Calculated properties

## KLaSn₂O₆ in P4/mmm, -1% uniaxial strain along [001]
PBE+D3 results
remark: doubtful
hole mass (harmonic mean over directions): 2.250 m_e

## Ba2MnTeO6 in I4/mmm
PBE+U results
volume: 14 Å³/atom
measured: Ba2MnTeO6 (Fm-3m): volume = 13.82 Å³/atom (2 K, diffraction)

## Bi in P6₃/mmc
MACE-MPA-0 (machine-learned potential) results
volume: 32 Å³/atom
measured: Bi (R-3m): volume = 34.99 Å³/atom (4 K, diffraction)

## La₂Co₃ in Cmce
r2SCAN+rVV10 results
calculated band gap: 0.0 eV

## PbMgSeTe in P3m1
DFT-PBE results
mean electron effective mass: 0.39 m_e

## MnCoS₂ in R3̄m, +2% uniaxial strain along [0001]
DFT (LDA) results
net magnetic moment: 1.1 μB/atom

## NiPdGeSi in Pmn2₁
DFT-PBEsol results
density: 7.937 g/cm³
mean distance to the nearest neighbour: 2.363 Å
lattice constant a: 3.449 Å
lattice constant b: 5.453 Å
lattice constant c: 5.914 Å
mean distance from the Pd site to its 10 nearest neighbours: 2.612 Å

## Ga₂SiO₅ in Pnnm, +1% biaxial strain in the (010) plane
HSE06@PBE results
calculated band gap: 4.8 eV

## InAlN₂ in P3m1, +4.5% biaxial strain in the (0001) plane
DFT-PBEsol results
volume: 14 Å³/atom

## Rb₂LiRhF₆ in P3̄m1
PET-MAD-S 1.6 (machine-learned potential) results
bulk modulus: 30 GPa

## Tl3AsO3 in R3m
MACE-MPA-0 (machine-learned potential) results
lowest optical phonon at the zone centre (negative if imaginary): -46.16 cm⁻¹

## PtPdSi₂ in Pmn2₁, -1% uniaxial strain along [010]
DFT-PBE results
lattice constant a: 3.577 Å
lattice constant b: 5.577 Å
lattice constant c: 6.078 Å
density: 9.797 g/cm³
mean distance to the nearest neighbour: 2.441 Å
shortest distance from Si to its first shell of neighbours: 2.431 Å